First-principles data

| Formula | Symmetry | Case | Theory | Remark | V/N [Å³/atom] | lab value |
|---|---|---|---|---|---|---|
| Mg5AgAuZn5 | Pm | -1.5% isotropic strain within the (010) plane | DFT (PBEsol) | - | 17.5 | - |
| Hf2SSe3 | P3m1 | -1% biaxial strain in the (0001) plane | r²SCAN+rVV10 | - | 24.1 | - |
| MnCoSi | Pnma | - | DFT (PBEsol) | doubtful | 11.6 | volume = 12.27 Å³/atom (diffraction) |
| ordered SnS0.5Se0.5 | Amm2 | - | DFT-LDA | - | 24.1 | - |
| Mg4V2O9 | P-3c1 | - | PET-MAD-S 1.6 (machine-learned potential) | - | 9.9 | - |
| CuAl3 | Pm-3m | - | r2SCAN meta-GGA | - | 14.7 | - |
| La3YO6 | P3m1 | +1% isotropic strain within the (0001) plane | PET-MAD-S 1.6 (machine-learned potential) | - | 15.8 | - |
| W2SSe2Te | P3m1 | - | vdW-DF-C09 | - | 20.8 | - |